| crystal | space group | case | expt. | theory | remark | result |
|---|---|---|---|---|---|---|
| laurite (ruthenium(IV) sulfide) | - | at 9 gigapascals | - | rev-vdW-DF2 | - | mean electron mass 0.33 electron masses |
| NaCuNb2O6 | R3 | - | - | WC | - | volume 11 Å³ per atom |
| xenotime-type lutetium(III) phosphate | - | - | volume = 11.44 Å³/atom (298 K, diffraction) | PBE | - | volume 12 Å³ per atom |
| PbZnSe2 | P63mc | - | - | PBEsol | - | hole mass (harmonic mean over directions) 0.435 m_e |
| copper indium phosphorus selenide (CuInP₂Se₆) | - | freestanding sheet, -1% uniaxial strain along the shortest lattice vector | - | r²SCAN | - | theoretical band gap 0.9 eV |
| MoSeTe | - | freestanding sheet | - | HSE06 | doubtful | ionization potential 5.9 eV |
| indium monoantimonide (InSb) | Pmmn | -2% strain applied along the [010] axis | - | PBE | doubtful | energy relative to the unstrained cell 1.890 meV/atom |
| thallium monoiodide (TlI) | - | freestanding sheet, both in-plane lattice constants changed by +0.5% | - | LDA | - | lowest optical phonon at the zone centre (negative if imaginary) 20.23 cm⁻¹ |
| zinc blende Si₀.₅Ge₀.₅ | - | - | - | PBE | - | volume 22 Å³ per atom |
| CdO₂Sn | P4mm | - | - | vdW-DF-cx | - | theoretical band gap 0.5 eV |
| AlAsBN | P3m1 | - | - | r²SCAN+rVV10 | - | density 3.758 g/cm³; mean distance to the nearest neighbour 2.074 Å; lattice constant a 2.630 Å; mean distance from the Al site to its 9 nearest neighbours 2.683 Å |
| BInPSb | Pmm2 | - | - | PET-MAD-S 1.6 (machine-learned potential) | - | lowest optical phonon at the zone centre (negative if imaginary) 72.71 cm⁻¹ |
| zinc blende beryllium monoxide | - | - | BeO (wurtzite, P63mc): density = 3.01 g/cm³ (X-ray density) | PBE | - | lattice constant a 3.820 Å; density 2.981 g/cm³; mean distance to the nearest neighbour 1.654 Å |
| AlN | F-43m | - | a = 4.38 Å (zincblende, metastable polytype); AlN (wurtzite, P63mc): density = 3.26 g/cm³ (300 K) | PBEsol | - | density 3.247 g/cm³; mean distance to the nearest neighbour 1.895 Å; lattice constant a 4.377 Å; mean distance from the N site to its 4 nearest neighbours 1.895 Å |
| cubic LaAlO3 | Pm-3m | +3% uniaxial strain along [110], other dimensions held | unstrained LaAlO3 (perovskite, R-3c): band gap = 5.6 eV | GW (G₀W₀@PBE) | - | theoretical smallest direct gap 4.621 eV |
| AgReS₄ | I4₁/amd | - | - | PBE | - | hole mass (harmonic mean over directions) 1.951 m_e |